Computed values

| compound | space group | system | method | remark | result | measured |
|---|---|---|---|---|---|---|
| orthorhombic PbFBr | Cmcm, orthorhombic | relaxed from P21/m | HSE06 | doubtful: it includes the strain energy of another functional's geometry | total-energy difference E − E_Cmcm 0.04 meV/atom | - |
| orthorhombic WTa<sub>7</sub> | Cmmm, orthorhombic | -2% uniaxial strain parallel to [100] | r2SCAN | - | mean atomic volume 17.7 Å³ per atom | - |
| orthorhombic VCaS<sub>3</sub> | Cmc2<sub>1</sub>, orthorhombic | - | PBEsol | - | mean atomic volume 18.6 Å³ per atom | - |
| tetragonal NiTi<sub>8</sub> | I4/mmm, tetragonal | - | MACE-MPA-0 (machine-learned potential) | - | elastic stiffness constant C<sub>11</sub> 36.82 GPa; elastic stiffness constant C<sub>12</sub> 193.9 GPa; elastic stiffness constant C<sub>13</sub> 99.07 GPa; elastic stiffness constant C<sub>33</sub> 145.5 GPa; elastic stiffness constant C<sub>44</sub> 41.69 GPa | - |
| rhombohedral PdCo<sub>4</sub>Ni<sub>2</sub> | R3m, rhombohedral | - | MACE-MPA-0 (machine-learned potential) | - | Voigt–Reuss–Hill shear modulus 96.57 GPa; isotropic Young's modulus in the Voigt–Reuss–Hill (VRH) scheme 248.9 GPa; elastic stiffness constant C<sub>11</sub> 345.2 GPa; elastic stiffness constant C<sub>12</sub> 140.0 GPa; elastic stiffness constant C<sub>13</sub> 106.0 GPa; elastic stiffness constant C<sub>33</sub> 371.7 GPa | - |
| monoclinic PdCoFe<sub>10</sub> | C2/m, monoclinic | +1% uniaxial strain parallel to [010] | r2SCAN | - | density of states within about 0.4 eV of the Fermi energy 0.539 states/eV per atom; spin polarisation in the vicinity of the Fermi level -52.51 %; maximum atom-resolved spin moment 3.024 μ_B; energy relative to the unstrained structure 0.519 meV/atom; uniaxial stress σ (positive in tension) 1.217 GPa | - |
| trigonal Nb<sub>2</sub>MnS<sub>4</sub>Se<sub>2</sub> | P3m1, trigonal | ferromagnetic configuration | HSE06 | - | calculated band gap E<sub>g</sub> 0.00 eV | - |
| cubic NiIr<sub>7</sub> | Fm-3m, cubic | +1.5% uniaxial strain parallel to [110] | r2SCAN | - | magnetic moment 0.32 μB/atom | - |
| orthorhombic C<sub>2</sub>N<sub>2</sub>S<sub>2</sub>Se | Pnma, orthorhombic | (001) in-plane biaxial strain of +2.4% | rVV10 | - | reciprocal of the direction-averaged inverse hole effective mass 2.533 mₑ; energy relative to the unstrained structure 1.374 meV/atom; ⟨σ<sub>∥</sub>⟩ (tension positive) 0.464 GPa | - |
| tetragonal CuHfSiAs | P4/nmm, tetragonal | - | MACE-MPA-0 (machine-learned potential) | - | mean atomic volume 16.0 Å³ per atom | - |
| tetragonal In<sub>3</sub>Pt<sub>4</sub>Ge | I4/mmm, tetragonal | - | r2SCAN | without LO-TO splitting | ω<sub>max</sub>(Γ) 176 cm-1 | - |
| BaInSiF | P4/nmm | - | HSE06 | doubtful: it includes the strain energy of another functional's geometry | ΔE<sub>f</sub> -1.63 eV per atom | - |
| cubic CoLaBa<sub>2</sub>O<sub>6</sub> | Fm-3m, cubic | - | r2SCAN | - | length of lattice vector a 8.366 Å; density 6.449 g/cc; mean nearest-neighbour distance 2.129 Å; shortest La–X distance (X in the first shell) 2.321 Å; largest La–ligand distance in the first coordination shell 2.321 Å | - |
| tetragonal BiBa<sub>4</sub>Te<sub>2</sub>I | I4/mmm, tetragonal | - | PBEsol | - | ΔE<sub>f</sub> -1.58 eV per atom | - |
| rhombohedral Al<sub>4</sub>Rh<sub>3</sub> | R-3m, rhombohedral | - | LDA | doubtful: it includes the strain energy of another functional's geometry | ΔE<sub>f</sub> -0.91 eV per atom | - |
| CaNb2S6 | C2/m | -1% uniaxial strain along [100] | PET-OMat-S (machine-learned potential) | - | mean atomic volume 24.9 Å³ per atom | - |
| orthorhombic Al<sub>4</sub>Ni<sub>3</sub>Co | Pmmm, orthorhombic | (100)-plane biaxial strain: +2%, cell clamped out of plane | PBEsol | - | calculated band gap E<sub>g</sub> 0.00 eV | - |
| Na6CrFeSi2C2O14 | Pm | +1.5% shear strain between [010] and [100] | PBEsol | not the ground state | magnetic moment 0.31 μB/atom | - |
| triclinic C<sub>16</sub>H<sub>4</sub>I<sub>4</sub>N<sub>4</sub> | P-1, triclinic | - | r2SCAN+D3(BJ) | - | mean atomic volume 15.1 Å³ per atom | - |
| zinc-blende MgSe | - | strained +3.38% in shear between [001] and [110] | PBEsol | - | electron effective mass 0.18 mₑ | - |
| trigonal Al<sub>2</sub>ZnPt<sub>2</sub> | P-3m1, trigonal | 8 GPa | r2SCAN | - | density of states within about 0.2 eV of the Fermi energy 0.281 states/eV per atom; Voigt–Reuss–Hill shear modulus 67.07 GPa; isotropic Young's modulus in the Voigt–Reuss–Hill (VRH) scheme 180.8 GPa; elastic stiffness constant C<sub>11</sub> 276.7 GPa; elastic stiffness constant C<sub>12</sub> 155.0 GPa; elastic stiffness constant C<sub>13</sub> 152.1 GPa | - |
| Sc6Se5 | C2/m | - | r2SCAN | - | calculated band gap E<sub>g</sub> 0.00 eV | - |
| hexagonal GaNb<sub>4</sub>C<sub>3</sub> | P6<sub>3</sub>/mmc, hexagonal | - | vdW-DF2 | doubtful: it includes the strain energy of another functional's geometry | ΔE<sub>f</sub> -0.53 eV per atom | - |
| rhombohedral Sc<sub>2</sub>SSe<sub>2</sub> | R3m, rhombohedral | - | SevenNet-l3i5+D3(BJ) (machine-learned potential) | - | Voigt–Reuss–Hill shear modulus 21.24 GPa; isotropic Young's modulus in the Voigt–Reuss–Hill (VRH) scheme 55.26 GPa; elastic stiffness constant C<sub>11</sub> 97.20 GPa; elastic stiffness constant C<sub>12</sub> 34.76 GPa; elastic stiffness constant C<sub>13</sub> 24.08 GPa; elastic stiffness constant C<sub>33</sub> 66.16 GPa | - |
| Rb2NbVS4 | P-6m2 | - | TM | - | calculated minimum direct band gap 0.378 eV | - |
| monoclinic In<sub>2</sub>CoSi<sub>2</sub> | C2/m, monoclinic | - | PBEsol | - | mean atomic volume 17.0 Å³ per atom | - |
| hexagonal Co<sub>3</sub>Mo | P-6m2, hexagonal | - | HSE06 | - | maximum atom-resolved spin moment 2.153 μ_B | - |
| trigonal HfCe<sub>2</sub>O<sub>6</sub> | P-3m1, trigonal | -1% uniaxial strain parallel to [0001] | PBEsol | - | calculated band gap E<sub>g</sub> 1.74 eV | - |
| beta-TeO2 | Pbca | at 8 GPa | HSE06+D3 | - | calculated minimum direct band gap 3.345 eV | TeO2 (Pbca) at ambient pressure: optical gap = 3.7 eV (optical absorption) |
| GeO2 | Ama2 | - | mBJ | - | calculated minimum direct band gap 6.571 eV | GeO2 (rutile, P42/mnm): optical gap = 5.35 eV (direct-allowed transition) |
| rhombohedral Sc<sub>2</sub>SiO | R-3m, rhombohedral | - | HSE06 | doubtful: it includes the strain energy of another functional's geometry | ΔE<sub>f</sub> -1.73 eV per atom | - |
| cubic VPbO<sub>3</sub> | - | - | r2SCAN | - | mean atomic volume 11.6 Å³ per atom | VPbO3 (P4mm): volume = 13.53 Å³/atom (300 K, diffraction) |